DFT results

monoclinic YLuCl6 (C2), 2D form, thickness of 3 layers | r2SCAN+D3(BJ)-ATM | calculated Eg^dir 5.366 eV
orthorhombic GeS (Pnma) | r2SCAN+rVV10 | calculated Eg^dir 1.352 eV [experimental value: smallest direct gap = 1.7 eV (single crystal, 20 K, photoreflectance)]
WZ AlAs(11-20) surface, film thickness 8.0 Å | HSE06 hybrid DFT | calculated Eg^dir 2.350 eV [experimental value: bulk AlAs (zincblende, F-43m): smallest direct gap = 3.02 eV (300 K)]
monoclinic Bi4Sb2Te9 (C2/m), 2D form, 1 monolayer | HSE06@PBE | calculated Eg^dir 1.490 eV
RbBr, film with its surfaces parallel to the (001) planes, about 10 Å thick, with cesium in place of the outermost rubidium | HSE06 hybrid DFT | calculated Eg^dir 5.287 eV
hexagonal KSn2AsBr2(11-20) surface (P-6m2), film thickness 4.2 Å | HSE06 hybrid DFT | calculated Eg^dir 1.992 eV
InGa5Te6 (Cm), sheet, 1 layer | rev-vdW-DF2 | calculated Eg^dir 1.296 eV
Hf2TiS6 (C2/m), sheet, 2 layers | r2SCAN meta-GGA | calculated Eg^dir 0.772 eV
rutile-type SiO2(110) surface, film thickness 15.0 Å | r2SCAN meta-GGA | calculated Eg^dir 4.534 eV [experimental value: bulk SiO2 (P42/mnm): optical gap = 8.75 eV (single crystal, 290 K, optical absorption threshold)]
InAl2P3 (P3m1), (11-20) surface, 5.9 Å film | PBE+D3 | calculated Eg^dir 0.605 eV
trigonal Li2SnN2(10-11) surface (P-3m1), film thickness 7.5 Å | HSE06@PBE | calculated Eg^dir 1.965 eV
cadmoselite (CdSe) | PBE0@PBE | calculated Eg^dir 2.181 eV [experimental value: band gap = 1.74 eV (300 K)]
Sn2SeTe (P21/m), sheet, 2 layers | r2SCAN+rVV10 | calculated Eg^dir 1.034 eV
HfSiO4 (Cmmm), (010) surface, 6.5 Å film | HSE06@PBE | calculated Eg^dir 4.043 eV
Ga2S2Se (Imm2), (100) surface, 3.7 Å film | HSE06@PBE | calculated Eg^dir 3.718 eV
orthorhombic ordered Cd0.5Zn0.5F2 (Cmmm) | GGA-PBEsol | calculated Eg^dir 2.879 eV
monoclinic ordered SnS1.5Se0.5 (Pm), 2D form, thickness of 2 layers | HSE06@PBE | calculated Eg^dir 1.721 eV
rhombohedral PbSnO2(11-20) surface (R3m), film thickness 7.6 Å | HSE06@PBE | calculated Eg^dir 2.055 eV
tetragonal ordered PbS0.5Se0.5 (P4/mmm) | r2SCAN meta-GGA | calculated Eg^dir 0.567 eV [experimental value: PbS0.5Se0.5 (alloy, Fm-3m): band gap = 0.33 eV (300 K)]
Zn2SeTe (P3m1) | HSE06@PBE | calculated Eg^dir 1.317 eV [experimental value: ZnSe0.5Te0.5 (alloy, F-43m): band gap = 2.12 eV]
orthorhombic Ga2AlSb3 (Imm2) | PBE0@PBE | calculated Eg^dir 1.784 eV
MgSn2O5 (Cmcm), (001) surface, 5.1 Å film | GGA-PBEsol | calculated Eg^dir 0.287 eV
cotunnite HfO2(001) surface (Pnma), film thickness 13.0 Å | HSE06@PBE | calculated Eg^dir 5.703 eV [experimental value: bulk HfO2 (phase not stated): smallest direct gap = 5.9 eV]
orthorhombic Si3GeSn2(100) surface (Imm2), 6.2 Å film with H-terminated surfaces | HSE06@PBE | calculated Eg^dir 1.674 eV
rhombohedral ordered In0.5Ga0.5P0.5As0.5(11-20) surface (R3m), film thickness 12.4 Å | GGA-PBE | calculated Eg^dir 0.946 eV
monoclinic ordered Hf0.75Zr0.25S2 (P2/m), 2D form, 1 monolayer | rev-vdW-DF2 | calculated Eg^dir 1.190 eV
sanmartinite (ZnWO4), (001) facet, film thickness 4.9 Å | HSE06@PBE | calculated Eg^dir 5.839 eV
orthorhombic ordered W0.5Mo0.5Se2 (Pmma), 2D form, 1 monolayer | HSE06@PBE | calculated Eg^dir 2.025 eV [experimental value: bulk W0.5Mo0.5Se2 (alloy, P63/mmc): smallest direct gap = 1.6 eV (80 K, reflectance)]
hexagonal InTe (P6_3/mmc), 2D form, thickness of 3 layers | TPSS | calculated Eg^dir 0.910 eV [experimental value: InTe (P63/mmc): band gap = 2.1 eV (film, 1 layer, scanning tunnelling spectroscopy)]
PtSSe (P21/m), sheet, 2 layers | PBE+D3(BJ) | calculated Eg^dir 0.928 eV
SnGeSi (C2/m), (100) surface, 6.2 Å film, hydrogen-capped | r2SCAN meta-GGA | calculated Eg^dir 1.317 eV
orthorhombic LiP5(100) surface (Pna2_1), film thickness 15.7 Å | HSE06@PBE | calculated Eg^dir 1.551 eV